Calculated properties

We ran hybrid DFT (HSE06) on Ga4AlInN6 in Cmmm (ε_[001] = -0.8%, uniaxial) and found that its calculated VBM–CBM gap is 1.39 eV.
When Nb4GaC2 in R-3m is calculated with r²SCAN+rVV10, the calculated VBM–CBM gap is 0.00 eV.
When C6H16B2Cl4N2 in P-1 (+4.5% (001) biaxial strain) is calculated with PBE0, the calculated VBM–CBM gap is 8.16 eV.
When CaAg2S2 in P-3m1 is calculated with hybrid DFT (HSE06), the calculated VBM–CBM gap is 1.87 eV.
When K2TlPO4 in Imm2 ((001) in-plane biaxial strain of +1.5%, no out-of-plane cell relaxation) is calculated with DD-RSH-CAM, the calculated VBM–CBM gap is 6.80 eV.
When ZnGa2Se4 in Fd-3m is calculated with HSE12, the calculated VBM–CBM gap is 1.69 eV. As measured, ZnGa2Se4 (defective stannite, I-42m) has a band gap of 2.44 eV (single crystal, 0 K, temperature-dependent optical absorption).
When TiSi3O8 in P2/m (+1.5% biaxial strain in the (001) plane, other dimensions held) is calculated with PBE0, the calculated VBM–CBM gap is 3.58 eV.
We ran r²SCAN+D3(BJ) on InAl3P2SbAs in Cm (+2% biaxial strain in the (100) plane) and found that its calculated VBM–CBM gap is 1.12 eV.
When Y2Ga4ScAlN8 in Amm2 is calculated with DD-r²SCANH, the calculated VBM–CBM gap is 2.97 eV.
When L10 FeAu is calculated with rSCAN, the calculated VBM–CBM gap is 0.00 eV.
When Cr2NbWN4 in P3m1 (+0.8% (0001) biaxial strain) is calculated with MN15-L, the calculated VBM–CBM gap is 0.00 eV.
We ran LAK on Sc3BN4 in P-6m2 and found that its calculated VBM–CBM gap is 0.70 eV.